Computed values

Within isotropic Eliashberg theory in PBEsol, H4 Rh1 Ti3 (P4/mmm) is found to have a superconducting critical temperature T_c from the isotropic Eliashberg equations of 0.6 K.
Au2 Ge2 Sr1 (I4/mmm) was studied in isotropic Eliashberg theory in PBEsol, where its superconducting critical temperature T_c from the isotropic Eliashberg equations equals 1.5 K.
Within isotropic Eliashberg theory in PBEsol, ZrMo3Tc4 (Im-3m) is found to have a superconducting critical temperature T_c from the isotropic Eliashberg equations of 10.4 K.
Within isotropic Eliashberg theory in PBEsol, Ca1 Rh4 Y1 (F-43m) is found to have a superconducting critical temperature T_c from the isotropic Eliashberg equations of 0.4 K.
Bi1 Hf1 Mg1 (P4/nmm) was studied in isotropic Eliashberg theory in PBEsol, where its superconducting critical temperature T_c from the isotropic Eliashberg equations equals 0.0 K.
Nb3 Ti1 (Cmcm) was studied in isotropic Eliashberg theory in PBEsol, where its superconducting critical temperature T_c from the isotropic Eliashberg equations equals 14.4 K. As measured, Nb0.75Ti0.25 (alloy, bcc, Im-3m) has a superconducting temperature of 10 K.
La1 Lu1 Zn2 (Fm-3m) was studied in isotropic Eliashberg theory in PBEsol, where its superconducting critical temperature T_c from the isotropic Eliashberg equations equals 6.2 K.
Within isotropic Eliashberg theory in PBEsol, Rh4 Si6 Th1 (P-6m2) is found to have a superconducting critical temperature T_c from the isotropic Eliashberg equations of 3.0 K.
Ba2CuS2Br2 (I4/mmm) was studied in isotropic Eliashberg theory in PBEsol, where its superconducting critical temperature T_c from the isotropic Eliashberg equations equals 0.0 K.
Within isotropic Eliashberg theory in PBEsol, YIrP (I41md) is found to have a superconducting critical temperature T_c from the isotropic Eliashberg equations of 4.6 K.
Within isotropic Eliashberg theory in PBEsol, pyrite-type OsO2 is found to have a superconducting critical temperature T_c from the isotropic Eliashberg equations of 0.0 K.
BaIr2BP (I4mm) was studied in isotropic Eliashberg theory in r²SCAN, where its superconducting critical temperature T_c from the isotropic Eliashberg equations equals 0.0 K.
Within isotropic Eliashberg theory in PBEsol, Cu3 Ti2 Zr2 (P6/mmm) is found to have a superconducting critical temperature T_c from the isotropic Eliashberg equations of 7.7 K.
Within isotropic Eliashberg theory in PBEsol, In1 Li2 Pb2 (I4/mmm) is found to have a superconducting critical temperature T_c from the isotropic Eliashberg equations of 2.7 K.
H4 K1 Pd2 Sr1 (P4/mmm) was studied in isotropic Eliashberg theory in PBEsol, where its superconducting critical temperature T_c from the isotropic Eliashberg equations equals 0.0 K.
Within isotropic Eliashberg theory in PBEsol, NaSn2As2 (R-3m) is found to have a superconducting critical temperature T_c from the isotropic Eliashberg equations of 1.7 K. Measurements on it find a superconducting temperature of 1.3 K (by resistivity and specific heat, on single crystals).
Within isotropic Eliashberg theory in PBEsol, rock-salt YSe (Fm-3m) is found to have a superconducting critical temperature T_c from the isotropic Eliashberg equations of 3.9 K. Measurements on it find a superconducting temperature of 2.5 K (NaCl type).
Al6 Sc1 Ti1 (Fm-3m) was studied in isotropic Eliashberg theory in PBEsol, where its superconducting critical temperature T_c from the isotropic Eliashberg equations equals 0.0 K.
Ba1 Pt1 Si3 (I4mm) was studied in isotropic Eliashberg theory in PBEsol, where its superconducting critical temperature T_c from the isotropic Eliashberg equations equals 1.0 K. In the lab, Ba1 Pt1 Si3 (I4mm) shows a superconducting temperature of 2.25 K (on a polycrystal).
Within isotropic Eliashberg theory in PBEsol, Hf1 N3 Ti2 (P-3m1) is found to have a superconducting critical temperature T_c from the isotropic Eliashberg equations of 7.1 K.
Within isotropic Eliashberg theory in PBEsol, ScSiS (P4/nmm) is found to have a superconducting critical temperature T_c from the isotropic Eliashberg equations of 0.3 K.
Bi2 Pt3 (R-3m) was studied in isotropic Eliashberg theory in PBEsol, where its superconducting critical temperature T_c from the isotropic Eliashberg equations equals 0.0 K.
CaLa3P2Se2 (R-3m) was studied in isotropic Eliashberg theory in PBEsol, where its superconducting critical temperature T_c from the isotropic Eliashberg equations equals 0.0 K.
C2 La2 S1 (C2/m) was studied in isotropic Eliashberg theory in PBEsol, where its superconducting critical temperature T_c from the isotropic Eliashberg equations equals 2.9 K.